{"compound": "monoclinic In2PAs", "space_group": "Cm", "method": "GGA-PBEsol", "volume per atom [Å³/atom]": 26.8}
{"compound": "monoclinic MgNaBO3", "space_group": "C2/c", "system": "uniaxial [100] strain of -0.5%", "method": "GGA-PBE", "volume per atom [Å³/atom]": 10.3, "measured": "unstrained MgNaBO3 (C2/c): volume 10.02 Å³/atom (295 K, diffraction)"}
{"compound": "Pt4Ni2CuAgAl8", "space_group": "Imm2", "method": "PET-OMat-S (machine-learned potential)", "volume per atom [Å³/atom]": 14.1}
{"compound": "orthorhombic ReW3S8", "space_group": "Pmm2", "method": "GFN1-xTB (tight binding)", "remark": "doubtful: it relaxed to a cell whose proportions differ from the given one's by over 8%", "volume per atom [Å³/atom]": 17.2}
{"compound": "In4BPAs4", "space_group": "I4mm", "method": "PET-OMAD-S (machine-learned potential)", "volume per atom [Å³/atom]": 21.0}
{"compound": "rhombohedral Ta4ZrC5", "space_group": "R-3m", "system": "uniaxial [0001] strain of +1.6%", "method": "GGA-PBEsol", "volume per atom [Å³/atom]": 11.4}
{"compound": "defect pyrochlore W2CsO6", "system": "+2% (001) biaxial strain", "method": "GGA-PBE", "volume per atom [Å³/atom]": 16.2}
{"compound": "gamma AlTi", "method": "GGA-PBE", "volume per atom [Å³/atom]": 16.2}